Simulation summary

thallium neodymium selenide (TlNdSe2) in R-3m, #166 by DFT-HSE06 (remark: 4f levels left out) → computed band gap 1.66 eV
Rh2MnPb in Fm-3m by DFT-PBE → magnetic moment 1.21 μB/atom [measured: saturation moment per atom = 1.03 μB (saturation magnetisation)]
ordered K0.25Li0.75UO3 in Im-3, #204 by r2SCAN+U → density 7.46 g/cm³
Li2MnOSe in P4/mmm, #123 by r2SCAN+rVV10 → volume 13.4 Å³/atom
Gd2MgSeS3 in R-3m, #166 by DFT-r2SCAN → density 4.67 g/cm³, energy above competing phases 36 meV/atom, cohesive energy 5.10 eV/atom
intermetallic NiBi3 in Pnma, #62, compare: mixture by RPBE against the same mixture → energy in RPBE above the mixture of its competing phases -26 meV per atom
Ta3Re2GeSi2 in Cmcm by DFT-r2SCAN → magnetic moment 0.00 μB/atom
NaMnO2 in Cmcm by r2SCAN+U → bulk modulus 103 GPa
RbP2N3S in Pma2, #28 by r2SCAN+rVV10 → magnetic moment 0.00 μB/atom
CaC2-type YC2 by DFT-PBE → magnetic moment 0.00 μB/atom
intermetallic TcCuAl2 in Fm-3m, #225 by DFT-r2SCAN → magnetic moment 0.00 μB/atom
rubidium silver protactinium selenide (RbAgPa2Se6) in P-31m, #162 by r2SCAN+rVV10 → volume 33.8 Å³/atom